First-principles data

1. zinc-blende boron monophosphide, (111) biaxial strain, ε = -3%: PBEsol (remark: without LO-TO splitting) highest-frequency Γ mode without LO–TO splitting 867 cm⁻¹ [expt.: unstrained BP (zinc blende, F-43m): highest zone-centre phonon = 794 cm⁻¹ (300 K, Raman scattering)]
2. CaZnSbF (P4/nmm): LDA min. optical phonon freq. at Γ (imag. as negative) 46.79 cm⁻¹
3. NbVMo (I4mm): PBEsol volume 15.2 Å³/atom
4. Pb3CdSe4 (R-3m), in the unit cell of Pb3CdS4: PBEsol average nearest-neighbor distance ⟨d_NN⟩ 2.864 Å, ⟨d⟩ from the Se site to its 6 NNs 2.890 Å
5. Ti2CN (R3m): PBEsol basal-plane ρ_e-ph at 300 K 16.95 uOhm cm, phonon-limited electrical resistivity ρ_c at 300 K 16.37 uOhm cm, total EPC strength λ 0.326, mean free path l_e of conduction electrons at 300 K 7.958 nm
6. tetragonal diplatinum silicide, +1% biaxial strain parallel to (001), zero out-of-plane strain: PBEsol resistivity–mean free path product in the basal plane 16.99 10⁻¹⁶ Ω m², ρ × λ parallel to the c axis 6.188 10⁻¹⁶ Ω m², strain energy 5.168 meV per atom, mean in-plane normal stress in the tension-positive convention 5.218 GPa
7. Ru3OsAl4 (Im-3m): PET-OMAD-S (machine-learned potential) polycrystalline shear modulus in the Voigt-Reuss-Hill approximation 102.1 GPa, E_Hill 264.2 GPa, highest zone-center phonon frequency of the computed cell 363.1 cm⁻¹, energy of mixing ΔE_mix (reference states: OsAl and RuAl, both in space group Pm-3m) 0.446 meV per atom, ν (Hill average) 0.293, longitudinal wave speed c_L in a polycrystal 6.083 km s⁻¹
8. rock-salt burnt lime (Fm-3m), uniaxial strain ∥ [111]: +1.6%: PBEsol a 4.791 Å, theoretical density 3.389 g/cm³, average nearest-neighbor distance ⟨d_NN⟩ 2.395 Å, shortest Ca nearest-neighbour distance 2.395 Å, longest Ca bond length in the first coordination shell 2.395 Å, mean ε_trans -0.349 % [expt.: unstrained CaO (lime, cubic, Fm-3m): a = 4.799 Å; unstrained CaO (rock salt, Fm-3m): density = 3.3453 g/cm³ (299 K, X-ray density)]
9. 3C-SiC (F-43m), -2.4% uniaxial strain along [110]: GFN1-xTB (tight binding) strain energy 7.344 meV per atom, uniaxial stress (tension positive) -8.742 GPa
10. rock-salt LaSb (Fm-3m): RPBE D(E) averaged from about 0.2 eV below to about 0.2 eV above E_F 0.126 states/eV per atom
11. c-boron nitride, (110) biaxial strain, ε = -2%: PBE m_h* (harmonic average over directions) 0.519 m₀, strain energy 15.40 meV per atom, mean in-plane normal stress in the tension-positive convention -21.43 GPa
12. anti-CdI2-type ditantalum carbide, (0001) biaxial strain, ε = -1.2%: PET-MAD-S 1.6 (machine-learned potential) min. optical phonon freq. at Γ (imag. as negative) 113.2 cm⁻¹
13. HgAlGaS4 (I-4): r²SCAN (remark: doubtful: it includes the strain energy of another functional's geometry) formation energy per atom -0.86 eV atom⁻¹
14. L12 scandium trialuminide: revPBE (remark: doubtful) average Fermi velocity 7.620 10⁵ m/s
15. chalcopyrite copper gallium ditelluride (I-42d): LDA formation energy per atom -0.25 eV atom⁻¹ [expt.: formation enthalpy = -168.2 kJ/mol]
16. BaMg2As2 (P-3m1), in the unit cell of BaMg2Sb2: PBE+D3(BJ) calculated bandgap 0.83 eV